DFT results

Q: What does r2SCAN meta-GGA give for Mn3AlC (Cmcm)?
A: The bulk modulus is 133 GPa.

Q: What does r2SCAN meta-GGA give for Ba4Sr4Zn4TaW3O24 (P-43m)?
A: The formation energy is -2.71 eV/atom.

Q: What does r2SCAN+rVV10 give for Sc2In2C (P-3m1)?
A: The density is 5.71 g/cm³, the energy above competing phases is -18 meV/atom, the cohesive energy is 4.88 eV/atom and the states at Fermi level is 0.47 per eV per atom.

Q: What does G0W0 with spin-orbit coupling give for Sr3Cd2As2Se2 (R-3m)?
A: The calculated band gap is 1.64 eV.

Q: What does r2SCAN+U give for Li16Ni4MoO4(PO4)7 (P1)?
A: The volume is 10.8 Å³/atom.

Q: What does r2SCAN meta-GGA give for LaNi2Ir3(120) surface (Amm2) (without spin polarization)?
A: The surface energy is 2.01 J/m2.

Task: estimate the HSE06 hybrid DFT result for Ca3Cu2ZnAs3 (P-62m).
Answer: formation energy -0.83 eV/atom

Task: estimate the r2SCAN meta-GGA result for Gd12Al12O35 (P1).
Answer: formation energy -3.52 eV/atom

Task: estimate the r2SCAN meta-GGA result for LaYCu6Ga4Rh4O24 (Fd-3).
Answer: formation energy -1.52 eV/atom

Task: estimate the r2SCAN+rVV10 result for InTh5Te4(001) surface (P2/m).
Answer: work function 2.63 eV

Task: estimate the r2SCAN meta-GGA result for IrCuGa2(100) surface (Cmme).
Answer: work function 4.57 eV

Task: estimate the HSE06 hybrid DFT result for ZnSnAs2 (P-4m2).
Answer: calculated least direct gap 0.53 eV
Measurements on ZnSnAs2 (I-42d) find a band gap of 0.7 eV (polycrystal, thermal gap from Arrhenius slope of high-temperature conductivity).

Q: What does r2SCAN+rVV10 give for NaGeSiN3 (Cc)?
A: The formation energy is -0.69 eV/atom.

Q: What does r2SCAN meta-GGA give for ordered Hf0.5Zr0.5O2 (Pc)?
A: The formation energy is -3.75 eV/atom.

Task: estimate the r2SCAN meta-GGA result for Sr3Si2O7 (P21/c).
Answer: formation energy -3.28 eV/atom

Task: estimate the HSE06 hybrid DFT result for KS9 (C2).
Answer: calculated least direct gap 2.11 eV